Calculated properties

r2SCAN+U run on monoclinic molybdenum dioxide finished: atomic volume = 11.6 A^3/atom [measured: volume = 10.83 Å³/atom (diffraction)]
RPBE run on beta-beryllium iodide (remark: it relaxed far from the starting structure) finished: length of lattice vector a = 14.047 Å, cell parameter along the c axis = 21.576 Å [measured: a = 12.19, c = 21.325 Å (diffraction)]
revPBE+D3 run on cadmium tin phosphide chalcopyrite (remark: of the electrons alone, at long wavelengths) finished: n = 3.45, double refraction = 0.0580 [measured: refractive index = 3.1 (chalcopyrite, at 1600 nm)]
MS2 run on calcite-type iron carbonate finished: spin moment per Fe atom = 0.00 μ_B [measured: ordered moment = 5 μB (calcite type, for Fe, neutron diffraction)]
optB88-vdW run on SrLiBO₃ [P2₁/c, No. 14] finished: length of lattice vector a = 6.479 Å, unit-cell edge length b = 6.718 Å, cell parameter along the c axis = 7.704 Å, crystallographic angle β = 122.52 deg [measured: a = 6.476, b = 6.684 Å (diffraction, on the paper's own axes)]
PBE+D3 run on B11 AgTi finished: length of lattice vector a = 2.870 Å, cell parameter along the c axis = 8.060 Å [measured: a = 4.11 Å (tP4)]
an optimally tuned hybrid with spin-orbit coupling run on matlockite-type lanthanum oxychloride, on the r2SCAN structure finished: computed band-gap energy = 6.27 eV
DFT-HSE06 run on Ta₂Mn₃O₈ [I4₁/a, No. 88], on the r2SCAN+U structure finished: computed min. direct gap = 3.88 eV
AM05 run on vulcanite copper monotelluride [Pmmn, No. 59] finished: atomic volume = 23.8 A^3/atom [measured: volume = 22.45 Å³/atom (diffraction)]
HSE06+D3 run on rutile titanium dioxide [P4₂/mnm, No. 136] finished: computed band-gap energy = 3.47 eV [measured: band gap = 3.05 eV (rutile, 298 K)]
DFT-PBEsol run on SnGa₄S₇ [Pc, No. 7] finished: length of lattice vector a = 7.232 Å, unit-cell edge length b = 6.354 Å, cell parameter along the c axis = 12.407 Å, crystallographic angle β = 106.64 deg [measured: a = 7.269, b = 6.361, c = 12.408 Å (293 K, X-ray diffraction, on the paper's own axes)]
revPBE+D3 run on monoclinic copper germanium sulfide finished: bulk modulus K = 85 GPa
DFT (LDA) run on rocksalt sodium chloride [Fm-3m, No. 225] finished: vL = 4.85 km/s, transverse acoustic velocity = 2.74 km/s, TD = 327 K [measured: longitudinal speed of sound = 4.51 km/s (halite), transverse speed of sound = 2.65 km/s (halite), Debye temperature = 320 K (near absolute zero)]
DFT-HSE06 run on hexagonal perovskite Ta₄Ba₅O₁₅ finished: atomic volume = 14.3 A^3/atom [measured: volume = 14.29 Å³/atom (298 K, diffraction)]
DFT (LDA) run on TaPbSe₂ [P-6m2, No. 187] finished: magnetic moment = 0.00 μ_B/atom
PBE+D3 run on LaCuOTe (lanthanum copper oxytelluride) [P4/nmm, No. 129] finished: computed min. direct gap = 1.12 eV [measured: band gap = 2.4 eV (powder, optical measurement)]